Crystal	Symmetry	Case	Functional	Remark	Result	experiment
Ta2NbC3	P-6	-	PET-OMat-S (machine-learned potential)	-	shear modulus (Hill average) 120.4 GPa; Young's modulus (Hill average) 311.5 GPa; elastic constant C11 377.6 GPa; elastic constant C12 194.5 GPa; elastic constant C13 137.1 GPa; elastic constant C33 585.1 GPa	-
Ta₃SnO₆	#193	-	GGA-PBE	-	density 8.704 g/cm³; mean distance to the nearest neighbour 2.160 Å; lattice constant a 5.113 Å; lattice constant c 12.77 Å; mean distance from the O site to its 3 nearest neighbours 2.121 Å	-
HfVSiGe	#25	-	GGA-PBEsol	-	volume 16 Å³/atom	-
YNi₂Si₂	#139	-2% uniaxial strain along [001]	GGA-PBEsol	-	lattice constant a 3.953 Å; lattice constant c 9.254 Å; density 6.028 g/cm³; mean distance to the nearest neighbour 2.426 Å; shortest distance from Y to its first shell of neighbours 3.038 Å; longest distance from Y to its first shell of neighbours 3.043 Å	unstrained YNi2Si2 (I4/mmm): a = 3.955, c = 9.568 Å (powder, X-ray diffraction)
Y₂ScGaN₄	#160	-	GGA-PBEsol	-	formation energy -1.4 eV/atom	-
Fe₂RhCo	#123	+1.12% shear strain between [100] and [001]	PW91	-	density of states within about 0.2 eV of the Fermi level 0.888 states/eV per atom; mean Fermi velocity 2.767 10⁵ m/s; spin polarisation near the Fermi level -65.40 %; largest spin moment on one atom 2.874 μB	-
Zr4Nb3N7	C2/m	-	GGA-PBEsol	-	formation energy -1.6 eV/atom	-
PbSi₅C₃Ge₃	#8	-	r²SCAN	-	formation energy 0.3 eV/atom	-
TaNbW₂Se₈	#25	-	PBE+D3(BJ)	-	density of states within about 0.4 eV of the Fermi level 0.377 states/eV per atom	-
Al4As3Sb	Cm	-	GGA-PBEsol	-	hole mass (harmonic mean over directions) 0.254 m_e; shear modulus (Hill average) 34.87 GPa; Young's modulus (Hill average) 89.00 GPa; Poisson's ratio (Hill average) 0.276; Vickers hardness (empirical estimate) 5.265 GPa	-
TiNiSn	F-43m	on the lattice of HfNiSn	PET-OMat-S+D3(BJ) (machine-learned potential)	without LO-TO splitting	highest zone-center phonon frequency 221 cm-1	unstrained TiNiSn (F-43m): highest zone-centre phonon 255 cm⁻¹ (Raman spectroscopy)
PbVGe₂	#123	-	PET-OMat-S (machine-learned potential)	-	volume 25 Å³/atom	-
orthorhombic PtSi	#62	-4.5% biaxial strain in the (001) plane	GGA-PBEsol	-	calculated band gap 0.0 eV	unstrained PtSi (B31, Pnma): band gap 0 eV (a metal, no gap)
Al3GaP4	P-43m	+0.75% uniaxial strain along [001]	HSE06@PBE	-	calculated band gap 2.3 eV	-
NbW₄	#69	-	PET-OMat-S (machine-learned potential)	-	formation energy 0.0 eV/atom	-
In₄PAs₂Sb	#160	-2.25% biaxial strain in the (0001) plane	GFN1-xTB (tight binding)	-	energy relative to the unstrained cell 7.489 meV/atom; mean in-plane stress, positive in tension -1.848 GPa	-
MgCdHg2S4	Pmm2	-	GGA-PBE	-	mean electron effective mass 0.10 m_e	-
Tl₃NbSe₄	#217	-	PET-OMat-S (machine-learned potential)	-	volume 33 Å³/atom	-
MgCd₂ZnS₄	#156	P3m1 order with 30% unlike pairs	GGA-PBEsol	-	energy relative to the P3m1 order with 40% unlike pairs 0.533 meV/atom	-
InGa3AlPAs4	Cm	-	HSE06@PBE	-	calculated band gap 1.2 eV	-
Fe₃PtNi₃	#160	-2.4% biaxial strain in the (0001) plane	GGA-PBE	doubtful	energy relative to the unstrained cell 18.57 meV/atom	-
rhombohedral Al₄C₃	-	+1.5% biaxial strain in the (0001) plane	r²SCAN	-	volume 12 Å³/atom	unstrained Al4C3 (R-3m): volume 11.42 Å³/atom (diffraction)
vacancy-ordered double perovskite Cs₂HfI₆	-	+3% biaxial strain in the (110) plane, other dimensions held	GGA-PBE	-	calculated band gap 2.3 eV	-
Zr₄WC₅	#166	-1% biaxial strain in the (0001) plane	vdW-DF-C09	-	density of states within about 0.2 eV of the Fermi level 0.238 states/eV per atom; energy relative to the unstrained cell 3.691 meV/atom; mean in-plane stress, positive in tension -5.227 GPa	-